First-principles data

| compound | space group | case | experimental value | method | remark | highest phonon wavenumber at q = 0 (without LO–TO splitting) [1/cm] |
|---|---|---|---|---|---|---|
| AgAl$_2$Cu | Fm$\bar{3}$m, cubic | - | - | PET-OMat-S (machine-learned potential) | without LO-TO splitting | 222 |
| Mo6GaP | Pm-3 | - | - | PET-OMAD-S (machine-learned potential) | without LO-TO splitting | 298 |
| Al$_3$As$_2$Sb | Imm2, orthorhombic | -1% biaxial strain in the (001) plane | - | DFT-PBEsol | without LO-TO splitting | 355 |
| indium(II) selenide | I4/mcm, tetragonal | on the lattice of InTe | unstrained InSe (γ (3R), R3m): highest zone-centre phonon 225 cm⁻¹ (single crystal, A1 nonpolar mode, Raman scattering) | r²SCAN+SOC | without LO-TO splitting | 214 |
| Os | P63/mmc | - | - | PET-OMat-S (machine-learned potential) | without LO-TO splitting | 206 |
| Co$_2$Fe$_3$Ni$_7$ | Pmm2, orthorhombic | - | - | EAM (force field) | without LO-TO splitting | 311 |
| Cu3Au-type Ni$_3$Pt | - | at 8 GPa | - | PET-OMat-S (machine-learned potential) | without LO-TO splitting | 276 |
| FV$_2$ | Fmmm, orthorhombic | on the lattice of Ta2F | - | PET-MAD-S 1.6 (machine-learned potential) | without LO-TO splitting | 180 |
| W5HfCN5 | P3m1 | - | - | PET-OMAD-S (machine-learned potential) | without LO-TO splitting | 697 |
| Ga3AlSb3As | R3m | - | - | MACE-MPA-0 (machine-learned potential) | without LO-TO splitting | 326 |
| As$_2$MnO$_6$ | P$\bar{3}$1m, trigonal | - | - | revPBE | without LO-TO splitting | 655 |
| Fe$_3$Mn | Pmm2, orthorhombic | - | - | PW91 | without LO-TO splitting | 283 |
| indium mononitride | - | - | InN (F-43m): highest zone-centre phonon 457 cm⁻¹ (film, Raman scattering) | PET-MAD-S 1.6+D3(BJ) (machine-learned potential) | without LO-TO splitting | 578 |
| FeCo2 | I4/mmm | - | - | EAM (force field) | without LO-TO splitting | 262 |
| GaAl2PAs2 | I-4m2 | +3% biaxial strain in the (001) plane, other dimensions held | - | DFT-PBE | without LO-TO splitting | 377 |
| AlSnTi$_4$W$_2$ | R$\bar{3}$m, rhombohedral | - | - | SevenNet-l3i5 (machine-learned potential) | without LO-TO splitting | 333 |
| magnesium metasilicate | R3c, rhombohedral | - | MgSiO3 (R-3): highest zone-centre phonon 802 cm⁻¹ (powder, 293 K, Raman spectroscopy) | rigid-ion Morse (force field) | without LO-TO splitting | 950 |
| trigonal Te | P3121 | +3.6% biaxial strain in the (0001) plane | unstrained Te (crystalline tellurium (helical chains), P3121): highest zone-centre phonon 144 cm⁻¹ (Raman spectroscopy) | PBE+D3(BJ) | without LO-TO splitting | 131 |
| NbWS4 | P-6m2 | +4.5% biaxial strain in the (0001) plane, other dimensions held | - | PBE+D3(BJ) | without LO-TO splitting | 404 |
| perovskite potassium metatantalate | - | +3% uniaxial strain along [110], other dimensions held | unstrained KTaO3 (Pm-3m): highest zone-centre phonon 543 cm⁻¹ (powder, 300 K, infrared reflectivity) | DFT-PBEsol | without LO-TO splitting | 518 |
| HfN$_7$Nb$_4$Ta$_2$ | Cm, monoclinic | - | - | PET-MAD-S 1.6 (machine-learned potential) | without LO-TO splitting | 620 |
| Cd4Te3Se | P-43m | +1.5% biaxial strain in the (111) plane | - | Stillinger-Weber (force field) | without LO-TO splitting | 224 |
| NbO$_6$Sr$_2$Ti | I4/m, tetragonal | - | - | MACE-MPA-0 (machine-learned potential) | without LO-TO splitting | 704 |
| GaInN$_2$ | P3m1, trigonal | at 0.5 GPa | - | DFT-PBE | without LO-TO splitting | 622 |